At the LDA level, Zn on the Hg site in monoclinic HgO [C2/c] (1 in 18) shows a theoretical widest gap near the Fermi level of 1.131 eV and a theoretical gap between filled and empty levels of 1.131 eV. Experiment gives undoped HgO (Pnma) a band gap of 1.9 eV (powder). According to HSE06, Ga on the Al site in tetragonal Pt5AlSi [P4/mmm] (1 in 4) has a substitution energy of 1.08 eV. At the r²SCAN level, rhombohedral Pt6Ga8Si [R-3] shows a theoretical band gap of 0.00 eV. At the HSE06 level, tetragonal Cs3TcO4 [I-42m] shows a lattice constant a of 6.680 Å, a lattice constant c of 8.887 Å, a density of 4.695 g/cm³, a mean distance to the nearest neighbour of 2.244 Å and a mean distance from Cs to its 4 nearest neighbours of 2.990 Å. At the vdW-DF2 level, tetragonal Ir2RhPt12 [I4/m] shows a density of states within about 0.4 eV of the Fermi level of 1.721 states/eV per atom and an energy of mixing from RhPt4 and IrPt4 in the I4/m structure of -1.385 meV/atom. At the WC level, a (001)-oriented film of Fe4Al3 (about 10 Å thick ({100} on the underlying cubic axes)) shows a density of states within about 0.2 eV of the Fermi level of 0.737 states/eV per atom, a spin polarisation near the Fermi level of -25.25 % and a largest spin moment on one atom of 2.022 μB. At the mTASK level, the (110) surface of Tl2S2Te [Cmc21] (17.8 Å film) shows an ionization energy of 4.35 eV. At the LDA level, rhombohedral InAl3BAs5 [R3m] (remark: doubtful: it includes the strain energy of another functional's geometry) shows an energy of formation of -0.15 eV/atom. According to SOGGA, monoclinic Ca6Pd5 [C2/m] has a density of states within about 0.4 eV of the Fermi level of 0.391 states/eV per atom. At the r²SCAN level, tetragonal ScPd2Ag [P4/mmm] shows a lattice constant a of 4.135 Å and a lattice constant c of 3.800 Å. According to WC, tetragonal Na5HCl4 [I4/mmm] has an energy of formation of -1.61 eV/atom. According to r²SCAN, Ir2Cu3 [R-3m] has a lattice constant a of 2.664 Å, a lattice constant c of 31.37 Å, a density of 14.85 g/cm³, a mean distance to the nearest neighbour of 2.561 Å and a shortest distance between two atoms of 2.509 Å. At the HSE06 level, a (100) film of BaMgGa3 (about 14 Å thick) shows a theoretical band gap of 0.00 eV. According to HSE06, a neutral Zn-on-Be antisite (site 1 of 2) in Be2Cd2Zn3S7 [Cm] (42-atom cell) has a theoretical widest gap near the Fermi level of 3.242 eV and a theoretical gap between filled and empty levels of 3.242 eV. According to PBEsol, Te on the I site in rhombohedral NaICl2 [R-3m] (1 in 7) has a substitution energy of 1.17 eV. According to AM05, a neutral vacancy on the Se sublattice (site 2 of 2) in rhombohedral ordered BaS0.25Se0.75 [R-3m] (32-atom cell, from the pure elements) (remark: doubtful: it includes the strain energy of another functional's geometry) has a defect formation energy of 4.42 eV. At the vdW-DF-cx level, neutral interstitial Ge in orthorhombic CdZnGeO4 [I212121] (28-atom cell) (remark: doubtful) shows a theoretical widest gap near the Fermi level of 0.584 eV. At the LDA level, a neutral La vacancy in La2Co2Si [R-3m] (35-atom cell) shows a density of states within about 0.4 eV of the Fermi level of 1.078 states/eV per atom. According to PBEsol, S on the N site (site 3 of 6) in monoclinic Hf2Zr2N3 [Cm] (1 in 18) (remark: doubtful) has a substitution energy of 2.02 eV. According to PBEsol, orthorhombic Ca2CuO3 (100) [Immm] (8.1 Å film) has a theoretical band gap of 0.00 eV. As measured, bulk Ca2CuO3 (Immm) has a band gap of 1.7 eV (electron spectroscopy). At the r²SCAN level, Cl on the Se site (next to 4 Zn) in orthorhombic MgZn2SSe2 [Imm2] (1 in 10) shows a lattice constant a of 4.032 Å, a lattice constant b of 4.024 Å, a lattice constant c of 17.09 Å, a mean distance from the doped site to its 4 nearest neighbours of 2.611 Å and a change in volume per atom of 1.625 %. At the PET-OMat-S (machine-learned potential) level, Ca4S3 [R-3m] shows a shear modulus (Hill average) of 27.55 GPa, a Young's modulus (Hill average) of 67.56 GPa, an elastic constant C11 of 81.21 GPa, an elastic constant C12 of 22.77 GPa, an elastic constant C13 of 20.70 GPa and an elastic constant C33 of 79.15 GPa. At the TASK level, rhombohedral Ga7Te10 [R32] shows a theoretical widest gap near the Fermi level of 1.641 eV and a theoretical gap between filled and empty levels of 1.641 eV. According to r²SCAN+SOC, Hf on the Sc site in tetragonal ScZrRh2 [P4/mmm] (1 in 8) has a density of states within about 0.4 eV of the Fermi level of 0.730 states/eV per atom. At the r²SCAN level, Co on the Rh site in cubic IrRh3 [Pm-3m] (1 in 24) shows a density of states within about 0.4 eV of the Fermi level of 1.192 states/eV per atom, a spin polarisation near the Fermi level of -0.42 %, a net spin moment of the cell of 1.951 μB and a largest spin moment on one atom of 2.111 μB. At the r²SCAN level, a (0001)-oriented film of Fe (about 8 Å thick, with Ni for the outermost Fe) shows a density of states within about 0.2 eV of the Fermi level of 0.697 states/eV per atom, a spin polarisation near the Fermi level of -60.72 % and a largest spin moment on one atom of 2.689 μB. At the r²SCAN level, Cd on the Mg site in tetragonal SrMgTiPt2 [I-4m2] (1 in 5) shows a substitution energy of 0.65 eV. According to MACE-MPA-0 (machine-learned potential), triclinic Co2PtCu4 [P1] has an energy of formation of 0.04 eV/atom. According to HSE06, a (001) film of LaAu (about 9 Å thick, with Cu for the outermost Au) (remark: doubtful: this k-mesh is coarse for a metal) has a work function of 2.68 eV. According to r²SCAN+D4, a neutral vacancy on the As sublattice (site 3 of 5) in monoclinic InGa2B2As5 [Cm] (30-atom cell) has a theoretical gap between filled and empty levels of 0.000 eV. According to HSE06, the (110) surface of CsCl-type CsH [Pm-3m] (13.1 Å film) has an ionization energy of 3.43 eV. According to LDA, the (110) surface of Ti4FePd3 [P4/mmm] (10.0 Å film) (remark: doubtful: it includes the strain energy of another functional's geometry) has a surface energy of 2.33 J/m2.